YbMgAu (Pnma): theory against experiment

Volume. Calculations give 22.72 Å³/atom with r²SCAN. Measurements give 23.21 Å³/atom (diffraction).